Comparing methods with experiment: volume

Th3P4 (I-43d): calculated: r2SCAN meta-GGA 23.31 Å³/atom; r2SCAN+rVV10 23.09 Å³/atom; HSE06 hybrid DFT 22.89 Å³/atom | lab: 22.85 Å³/atom (diffraction); 22.72 Å³/atom (diffraction)
Ni4B3 (C2/c): calculated: DFT-LDA 8.079 Å³/atom; DFT (PBEsol) 8.271 Å³/atom; r2SCAN meta-GGA 8.34 Å³/atom; CHGNet 0.3.0 (machine-learned potential) 8.524 Å³/atom; DFT (PBE) 8.551 Å³/atom | lab: 8.52 Å³/atom (diffraction)
C4H6O4Zn (P21/c): calculated: r2SCAN+rVV10 9.93 Å³/atom | lab: 11.04 Å³/atom (293 K, diffraction)
RbMg(CO3)F (P-62m): calculated: r2SCAN meta-GGA 13.19 Å³/atom | lab: 13.21 Å³/atom (293 K, diffraction)
C19H20O4 (P1): calculated: r2SCAN+rVV10 8.56 Å³/atom | lab: 9.29 Å³/atom (296 K, diffraction)
C5H8N6OS2 (P-1): calculated: r2SCAN+rVV10 10.61 Å³/atom | lab: 11.32 Å³/atom (293 K, diffraction)
ZnN4H8Te (P21): calculated: r2SCAN+rVV10 10.33 Å³/atom | lab: 10.78 Å³/atom (293 K, diffraction)
UOs2 (Fd-3m): calculated: r2SCAN meta-GGA 17.74 Å³/atom; PBEsol+U 17.15 Å³/atom; PET-OMat-S (machine-learned potential) 17.87 Å³/atom; DFT (PBE) 17.79 Å³/atom; DFT (PBEsol) 17.15 Å³/atom | lab: 17.68 Å³/atom (diffraction)